Rh4AcCa (F-43m) / PBE / cell volume per atom: 19.2 Å^3/atom
LiCdSb (F-43m) / r2SCAN+rVV10 / density ρ: 5.45 g cm⁻³ / decomposition energy ΔE_d (compound minus competing phases): -52 meV per atom / E_coh per atom: 2.37 eV/atom
Hf3UC4 (I4/mmm) / phonons alone in PBEsol, at 300 K / electron mean free path at 300 K: 9.0 nm
SrZnGeO4 (I-4) / r2SCAN / cell volume per atom: 14.4 Å^3/atom
Ti2TaRe (I4/mmm) / r2SCAN / largest local moment: 0.86 μ_B / magnetization: 0.00 T / absolute spin polarisation at the Fermi level: 0.0 % / magnetic energy difference ΔE = E_other − E_FM (lowest-energy other order): -12 meV per magnetic atom
NaBrO2 (P21/c) / r2SCAN / enthalpy of formation: -0.59 eV/atom
kappa-Al2O3 / r2SCAN (remark: without LO-TO splitting) / highest phonon wavenumber at q = 0 (without LO–TO splitting): 920 cm⁻¹ [expt.: Al2O3 (corundum, R-3c): highest zone-centre phonon = 751 cm⁻¹ (ceramic, Raman backscattering)]
cubic double perovskite TaScBa2O6, temperature: 300, carriers: electrons, doping: 19 / r2SCAN / second-best-axis μ_n at 300 K computed with AMSET: 54 cm²/(V s) / polar optical phonon (POP) fraction of intrinsic electron scattering at 300 K: 95 % / electron POP scattering rate at 300 K (undoped crystal): 43.2 per ps / AMSET-calculated mobility at 300 K for an electron concentration of 10¹⁹ cm⁻³: 75 cm²/(V s) / σ (AMSET, n_e = 10¹⁹ cm⁻³, T = 300 K): 120 S/cm / deformation potential constant E_1 for electrons: 1.0 eV
Hg5Mg4Ba (P4/mmm) / r2SCAN+rVV10 / calculated band gap: 0.00 eV
CmCl3 (P63/m) / r2SCAN / largest local moment: 6.77 μ_B / magnetization: 0.00 T / magnetic energy difference ΔE = E_other − E_FM (lowest-energy other order): -1 meV per magnetic atom
MgAgYS3 (P3m1), gap: HSE06, wavelength: 589, thickness: 500 / PBEsol with independent particles and HSE06's gap, where absorption reaches 1 per μm (remark: by direct transitions alone, 0.50 eV above the indirect gap) / optical absorption edge taken at α = 1 μm⁻¹: 3.17 eV
ZnGeAsP (I212121) / HSE06 / net magnetization: 0.00 μB per atom
AuMoZr2 (P4/mmm) / isotropic Eliashberg theory in PBEsol / isotropic Eliashberg T_c: 1.6 K
RhSi2P2 (P21/c) / r2SCAN / cell volume per atom: 16.0 Å^3/atom
PbPtCa2 (P4/mmm) / LDA / net magnetization: 0.00 μB per atom
LuRuIr2B4 (P21/m) / PBEsol / net magnetization: 0.00 μB per atom
IrAsS (Pmn21) / HSE06 / calculated band gap: 1.73 eV
ThLuLa2 (P-3m1) / PBEsol / cell volume per atom: 31.6 Å^3/atom
delafossite ScCuO2 (R-3m) / the Bethe-Salpeter equation (on r2SCAN's bands) / BSE binding energy of the lowest singlet exciton: 0.297 eV / energy of the first bright exciton relative to the lowest singlet exciton: 0.000 meV / E(first non-dark singlet) − E(S_1): 0.000 meV / total oscillator strength per unit volume of the lowest-energy bright exciton: 4.21 per nm³ / polarization-maximized oscillator strength of the lowest bright excitonic transition: 6.3 per nm³ [expt.: exciton binding = 0.38 eV (the top of a reported range from 0.3 eV)]
BaCdS2 (Pnma) / HSE06+D3 / net magnetization: 0.00 μB per atom
TaPa2NaO8 (I-42m) / r2SCAN+rVV10 / wavenumber of the lowest optical phonon at the Γ point: 12 cm⁻¹ / ω_max(Γ) with LO–TO splitting: 768 cm⁻¹
SrAlSiH (P3m1) / r2SCAN / hydrostatic charge constant (d_h): 8.1 pC/N / minimum principal piezoelectric strain coefficient for a field along the polar axis: -0.4 pC/N / highest shear piezoelectric constant d of any crystal cut: 8.7 pC/N / highest piezoelectric coupling k² for thickness-shear vibration: 2.3 %
marcasite RuP2 / r2SCAN / thermal pressure coefficient at 300 K (r2SCAN): 2.97 MPa/K
MgCuCsS2 (I-4m2) / r2SCAN / optical dielectric constant: 4.57